First-principles data

PET-OMat-S (machine-learned potential) run on SnPb3C2Ge2 (P3m1) finished: C44 = 25.89 GPa
PBEsol run on SnTi3O8 (P3m1) finished: computed energy band gap = 3.54 eV
AM05 run on Mg7Ti (P-6m2) finished: near-Fermi-level density of states (DOS, window half-width ≈ 0.2 eV) = 0.676 states/eV per atom, spin polarisation in the vicinity of the Fermi level = 6.61 %, highest spin moment of any atom = 1.191 Bohr magnetons
PBEsol run on TiMoN (Imma), -1% uniaxial strain along [010] finished: atomic volume = 11.8 Å³ per atom
PBE run on SnGe2Se3 (Cm) finished: computed minimum direct band gap = 0.460 eV
r²SCAN run on LuOs3B2 (P6/mmm), -1.6% biaxial strain in the (10-10) plane finished: atomic volume = 12.9 Å³ per atom; vs experimental value: unstrained LuOs3B2 (P6/mmm): volume 13.16 Å³/atom (diffraction)
PBEsol run on GaB4N3P2 (R3m) finished: lattice parameter along the a axis = 2.960 Å, c lattice constant = 36.73 Å, density ρ = 3.877 g/cm³, mean nearest-neighbour (NN) spacing = 1.669 Å
PBEsol run on ScVZn2 (P4/mmm), spins alternating (100) planes finished: net magnetic moment μ = 0.00 μ_B/atom
r²SCAN run on CdZn3SO3 (Pm), (001) plane strained biaxially by +1.5% finished: ΔE vs. the undeformed cell = 2.444 meV per atom, mean biaxial stress (tension positive) = 1.731 GPa
PBE+D3(BJ) run on Al2AsSb (R3m) finished: ΔEf = -0.21 eV atom⁻¹
PBE run on Hf2NbCr2N5 (R3m) (remark: doubtful: it includes the strain energy of another functional's geometry) finished: ΔEf = -1.18 eV atom⁻¹
PBEsol run on Pb3BPO3 (P63/mmc) finished: incompressibility = 52 GPa
HSE06@PBE run on GaAl4BN6 (Cm), at 3 GPa finished: computed energy band gap = 4.87 eV
rigid-ion Morse (force field) run on GeSiO4 (P-6m2), P = 2 GPa finished: atomic volume = 18.6 Å³ per atom
PBE run on In3SbBi2 (Pmm2), (001) plane strained biaxially by +2% (remark: doubtful) finished: near-Fermi-level density of states (DOS, window half-width ≈ 0.4 eV) = 0.337 states/eV per atom
GW (G0W0@PBE) run on HP3-silicon(IV) sulfide finished: computed energy band gap = 4.65 eV